brownmillerite-type Sr₂In₂O₅ by PBE+D3 -> mean atomic volume 16.2 Å3/atom; vs measured: volume 15.46 Å³/atom (diffraction)
AlSb in Pmmn, -1.6% isotropic strain within the (100) plane by DFT-PBEsol -> mean atomic volume 22.8 Å3/atom; vs measured: unstrained AlSb (F-43m): volume 28.86 Å³/atom (diffraction)
BaSe₂ in Cmcm by DFT-PBEsol -> mean atomic volume 34.0 Å3/atom; vs measured: BaSe2 (C2/c): volume 33.10 Å³/atom (diffraction)
Pb₂TiAsO₆ in Fm3̄m, pressurized to 4 GPa by DFT-r2SCAN -> mean atomic volume 12.0 Å3/atom
RhCu in P6̄m2 by DFT-PBE -> mean atomic volume 13.5 Å3/atom
Cd6SSe5 in P3m1 by AM05 -> mean atomic volume 27.6 Å3/atom
HfGeO₄ in P4̄m2 by SevenNet-0 (machine-learned potential) -> mean atomic volume 10.9 Å3/atom; vs measured: HfGeO4 (I41/a): volume 10.34 Å³/atom (diffraction)
Ti₃Hf₂C₂N₃ in I4/mmm, +2.4% isotropic strain within the (001) plane by optB86b-vdW -> mean atomic volume 11.2 Å3/atom
CsLiTa2O6 in Fm-3m by DFT-PBE -> mean atomic volume 13.3 Å3/atom
LaPdIn in P6̄2m by MACE-MPA-0 (machine-learned potential) -> mean atomic volume 24.6 Å3/atom
ordered Ga₀.₅Al₀.₅P in Pmn2₁ by DFT-r2SCAN -> mean atomic volume 20.4 Å3/atom
GeVCSn in P3m1 by DFT-PBEsol (remark: not the ground state) -> mean atomic volume 17.7 Å3/atom
ordered Ga₁.₅Al₀.₅NAs in Cmm2, +1% isotropic strain within the (001) plane by MACE-MPA-0 (machine-learned potential) (remark: doubtful: it relaxed to a cell whose proportions differ from the given one's by over 8%) -> mean atomic volume 16.8 Å3/atom
chalcopyrite CdSiAs2 in I-42d, +1.5% biaxial strain in the (001) plane by WC -> mean atomic volume 24.0 Å3/atom
CdMnTe₂ in Cm by PET-OMat-S (machine-learned potential) -> mean atomic volume 34.1 Å3/atom
ordered Mg₀.₅Cd₀.₂₅Zn₀.₂₅O in Pm by SevenNet-l3i5 (machine-learned potential) -> mean atomic volume 13.4 Å3/atom
ordered Ge₀.₅Si₂.₅N₄ in I4̄ by DFT (LDA) -> mean atomic volume 9.7 Å3/atom
δ′-NbN, -2% isotropic strain within the (101̄0) plane by SCAN -> mean atomic volume 10.3 Å3/atom; vs measured: unstrained NbN (P63/mmc): volume 10.55 Å³/atom (diffraction)
PdPtTe₂ in P3̄m1 by PET-OMat-S (machine-learned potential) -> mean atomic volume 22.2 Å3/atom
ordered W₀.₇₅Mo₀.₂₅Ge₀.₂₅Si₁.₇₅ in I4mm, +3% isotropic strain within the (110) plane by SevenNet-0 (machine-learned potential) -> mean atomic volume 14.2 Å3/atom
ordered Al₀.₅In₁.₅SbBi in Fmm2 by MACE-MPA-0 (machine-learned potential) -> mean atomic volume 31.8 Å3/atom
ScIn₂GaO₆ in R3 by DFT-PBE -> mean atomic volume 12.0 Å3/atom
RbLaCuO₃ in Imm2 by PW91 -> mean atomic volume 16.0 Å3/atom
Sr₂TiSnO₆ in I4/m, +3% [001] uniaxial strain by rigid-ion Morse (force field) -> mean atomic volume 12.9 Å3/atom